{"compound": "HgSO4", "space_group": "Cmcm", "measured": "HgSO4 (Pmn21): volume 12.59 Å³/atom (diffraction)", "method": "HSE06", "volume [Å³ per atom]": 14.4}